First-principles data

Pb5SSe4 (#71) by PBE => volume 29.5 Å³ per atom
O6SnSr2Ti (#87) by PET-OMat-S+D3(BJ) (machine-learned potential) => volume 12.7 Å³ per atom
CNb (#71) by SevenNet-0 (machine-learned potential) => volume 11.4 Å³ per atom; vs expt.: CNb (Fm-3m): volume = 11.16 Å³/atom (diffraction)
Ge2SiSn5 (#160) by PET-OMAD-S (machine-learned potential) => volume 29.6 Å³ per atom
Cd5HgSe3Te3 (Cm) by Stillinger-Weber (force field) => volume 30.8 Å³ per atom
As4CoCu (#2) by PBE => volume 17.7 Å³ per atom
Nb3P4Ta (#8) by SevenNet-l3i5 (machine-learned potential) => volume 16.1 Å³ per atom
BrCl5Cu6 (#157) by PET-OMAD-S (machine-learned potential) => volume 19.0 Å³ per atom
CaSnTe2 (#123) by LDA => volume 30.9 Å³ per atom
Na2O3Te (#28) by PBE => volume 16.6 Å³ per atom; vs expt.: Na2O3Te (P21/c): volume = 14.67 Å³/atom (diffraction)
CdHgTe2 (P-4m2) by MACE-MPA-0 (machine-learned potential) => volume 36.9 Å³ per atom
Mg2Pb (#164) by r2SCAN => volume 25.2 Å³ per atom; vs expt.: Mg2Pb (Fm-3m): volume = 26.38 Å³/atom (293 K, diffraction)
FeS4Ti2 (#12) by LDA => volume 14.3 Å³ per atom
Au2Fe3Ni3 (#10) by PET-OMat-S (machine-learned potential) => volume 13.1 Å³ per atom
wurtzite MgTe by PBE+D3(BJ) => volume 33.5 Å³ per atom; vs expt.: volume = 32.42 Å³/atom (diffraction)
HfO4Ti (#47) by SevenNet-l3i5 (machine-learned potential) => volume 11.8 Å³ per atom
Sc2BiAlO6 (R-3) by MACE-MPA-0 (machine-learned potential) => volume 12.6 Å³ per atom
SiGeO4 (Pnc2) by rigid-ion Morse (force field) => volume 9.1 Å³ per atom
HfO8Ti2Zr (#115) by PBE => volume 10.8 Å³ per atom
CGeSi4 (#44) by PET-OMat-S (machine-learned potential) => volume 17.3 Å³ per atom
Mo2Se2Te6WZr (#6) by rev-vdW-DF2 => volume 25.2 Å³ per atom
Rb2H4ZnCdO2I6 (P1) by PBEsol => volume 29.1 Å³ per atom
GeO6Si2 (#5) by rigid-ion Morse (force field) => volume 13.7 Å³ per atom
marcasite-type As2Ni by PET-OMat-S (machine-learned potential) => volume 16.6 Å³ per atom; vs expt.: volume = 16.29 Å³/atom (diffraction)
In2GaSc3N6 (P31m) by PET-OMAD-S (machine-learned potential) => volume 14.0 Å³ per atom
MoTe4W (#12) by rev-vdW-DF2 => volume 25.4 Å³ per atom
Ruddlesden-Popper Ba2O4Sn by rigid-ion Morse (force field) => volume 16.4 Å³ per atom; vs expt.: volume = 16.17 Å³/atom (diffraction)
cubic BaO3Zr by PBEsol => volume 14.6 Å³ per atom; vs expt.: volume = 14.73 Å³/atom (diffraction)
Co2InSb (#4) by PET-OMat-S (machine-learned potential) => volume 15.9 Å³ per atom
Co5Fe7NiPt (#38) by PBE => volume 12.0 Å³ per atom
BiGeSb3SnTe8 (#6) by r2SCAN => volume 32.5 Å³ per atom
zinc-blende InSb (#216) by PBEsol => volume 34.7 Å³ per atom; vs expt.: volume = 33.85 Å³/atom (diffraction)